DFT results

Q: What does r2SCAN meta-GGA give for Mn3Fe2Ni [P3m1]?
A: The lattice parameter a is 2.679 Å, the lattice parameter c is 12.80 Å, the theoretical density is 6.994 g/cm³ and the average nearest-neighbour interatomic distance is 2.576 Å.

Task: estimate the rev-vdW-DF2 result for CuSnS3 [R-3].
Answer: mean density of states in a window of roughly ±0.2 eV centred on EF 0.715 states/eV per atom

Task: estimate the DFT-LDA result for Ge5Si4C [No. 44] (remark: doubtful: it includes the strain energy of another functional's geometry).
Answer: formation energy from the elements 0.21 eV per atom

Q: What does optB88-vdW give for AlGa3AsSb3 [No. 156]?
A: The mean density of states in a window of roughly ±0.2 eV centred on EF is 0.034 states/eV per atom.

Q: What does DFT (PBEsol) give for Cs2Sr2PAs [No. 99]?
A: The Hill-averaged shear modulus GH is 8.60 GPa, the modulus of elasticity (Hill average) is 22.53 GPa, the single-crystal elastic constant C11 is 37.90 GPa, the single-crystal elastic constant C12 is 6.04 GPa and the single-crystal elastic constant C13 is 13.76 GPa.

Q: What does HSE06 hybrid DFT give for NaP3O8 [No. 12]?
A: The onset energy of strong light absorption (abs. coeff. 10/μm) is 8.597 eV, the R at 589 nm is 4.703 %, the real refractive index (589 nm) is 1.554, the optical extinction coefficient at a wavelength of 589 nm is 0.000, the real refractive index (193 nm) is 1.668 and the optical extinction coefficient at a wavelength of 193 nm is 0.000.

Q: What does r2SCAN meta-GGA give for Hf3Co2NiSi3 [No. 156]?
A: The formation energy from the elements is -0.43 eV per atom.

In the lab, SiC (P63mc) shows a C33 of 553 GPa (4H, 300 K), a C44 of 169 GPa (hexagonal (4H, 6H), single crystal, one value given for both 4H and 6H), a Poisson's ratio of 0.14 (4H, single crystal, 298 K), a Knoop hardness of 23.9 GPa (4-layer polytype, ceramic, 300 g load, mixed 4H/6H, powder with 0.98 wt% O, 3.12 g/cm3) and a longitudinal speed of sound of 13.5 km/s (4H). In the lab, SiC (phase not stated) shows a transverse speed of sound of 7.5 km/s (ceramic, 298 K, hot-pressed).
Q: What does DFT-LDA give for 4H-carborundum [No. 186]?
A: The single-crystal elastic constant C33 is 564.7 GPa, the single-crystal elastic constant C44 is 163.6 GPa, the Poisson's ratio (Voigt–Reuss–Hill average) is 0.168, the Vickers hardness (empirical model) is 29.21 GPa, the longitudinal sound velocity vl (polycrystalline) is 12.21 km/s and the vt (polycrystal) is 7.713 km/s.

Task: estimate the r2SCAN meta-GGA result for AgYIn2I6 [R3] (on the lattice of KYIn2I6).
Answer: hole effective mass (harmonic mean over directions) 1.488 m_e

Q: What does HSE06 hybrid DFT give for SrCaF4 [No. 123] (-1% biaxial strain in the (001) plane) (remark: doubtful)?
A: The hole effective mass (harmonic mean over directions) is 2.110 m_e.

Q: What does HSE06 hybrid DFT give for RaSb2O6 [P-31m] (+3% biaxial strain in the (0001) plane)?
A: The calculated smallest direct gap is 3.975 eV, the total energy per atom referenced to zero strain is 23.71 meV/atom and the direction-averaged in-plane stress σip (positive for tension) is 7.687 GPa.

Task: estimate the SevenNet-0 (machine-learned potential) result for CoIr3 [No. 221].
Answer: V/N 13.7 A^3/atom

Task: estimate the LDA+SOC result for Sr2ZrPt3Sb4 [P-4m2] (+2.4% biaxial strain in the (001) plane).
Answer: mean density of states in a window of roughly ±0.2 eV centred on EF 0.422 states/eV per atom and direction-averaged in-plane stress σip (positive for tension) 2.259 GPa

Task: estimate the SOGGA result for C5FeO5 [No. 15].
Answer: calculated energy gap 3.62 eV

Q: What does HSEsol give for Y3Os2Au [No. 123]?
A: The mean density of states in a window of roughly ±0.2 eV centred on EF is 0.300 states/eV per atom.

Task: estimate the HSE06 hybrid DFT result for RbKZrCl6 [No. 82].
Answer: calculated smallest direct gap 5.102 eV

Q: What does r2SCAN+D3(BJ) give for S2As2O9 [No. 14] (at 0.5 GPa)?
A: The lattice parameter a is 6.661 Å, the b is 6.537 Å, the lattice parameter c is 16.08 Å, the theoretical density is 3.401 g/cm³, the average nearest-neighbour interatomic distance is 1.541 Å and the shortest O nearest-neighbour distance is 1.432 Å.

Q: What does HSE06 hybrid DFT give for Ti3Si4C7 [No. 160] (+1.6% biaxial strain in the (0001) plane)?
A: The calculated smallest direct gap is 2.020 eV.

In the lab, CoGa (Pm-3m) shows a volume of 11.92 Å³/atom (diffraction).
Task: estimate the BLYP result for B2 CoGa.
Answer: V/N 12.5 A^3/atom

Task: estimate the HSE12+SOC result for Hf3Zr6Ti3Fe2Se4 [No. 157] (at 6 GPa).
Answer: mean density of states in a window of roughly ±0.4 eV centred on EF 0.407 states/eV per atom

Q: What does r2SCAN+D3(BJ) give for C2Cl3N [No. 36] (at 3 GPa)?
A: The V/N is 17.2 A^3/atom.

Q: What does r2SCAN meta-GGA give for NbSi3C4 [No. 38] (at 6 GPa)?
A: The mean density of states in a window of roughly ±0.2 eV centred on EF is 0.267 states/eV per atom.

Q: What does DFT (PBEsol) give for PtNi3SiGe [No. 187] (on the lattice of CoNi3SiGe)?
A: The R at 589 nm is 48.86 %, the real refractive index (589 nm) is 2.430, the optical extinction coefficient at a wavelength of 589 nm is 2.691, the real refractive index (193 nm) is 2.042 and the optical extinction coefficient at a wavelength of 193 nm is 1.885.

Task: estimate the rMS-RPBEl result for La2Pd3CuAl4 [P-4m2] (remark: doubtful: it includes the strain energy of another functional's geometry).
Answer: formation energy from the elements -0.78 eV per atom

Task: estimate the MACE-MPA-0 (machine-learned potential) result for GeSi12C [No. 160] (+1.5% biaxial strain in the (0001) plane, other dimensions held).
Answer: total energy per atom referenced to zero strain 5.605 meV/atom and direction-averaged in-plane stress σip (positive for tension) 3.011 GPa

Task: estimate the CHGNet 0.3.0 (machine-learned potential) result for Rh8Ge [I4/mmm].
Answer: V/N 14.3 A^3/atom

Q: What does MACE-MPA-0 (machine-learned potential) give for TiFe4Ir [No. 216] (-1.2% uniaxial strain along [001])?
A: The total energy per atom referenced to zero strain is 1.180 meV/atom and the uniaxial stress σ (positive in tension) is -2.465 GPa.

Q: What does DFT (PBEsol) give for KLaSn2O6 [P4/mmm]?
A: The formation energy from the elements is -2.24 eV per atom.

Task: estimate the DFT (PBEsol) result for MoCoGe [No. 62] (on the lattice of NbCoGe).
Answer: mean density of states in a window of roughly ±0.4 eV centred on EF 0.946 states/eV per atom

Task: estimate the HSE06 hybrid DFT result for Ti6TaAl5 [No. 65].
Answer: V/N 16.2 A^3/atom

Q: What does r2SCAN meta-GGA give for LuSiO [No. 166]?
A: The V/N is 16.2 A^3/atom.

Q: What does HSE06+D3(BJ) give for C32H22Br2O2 [No. 2] (at 2 GPa)?
A: The calculated smallest direct gap is 3.676 eV.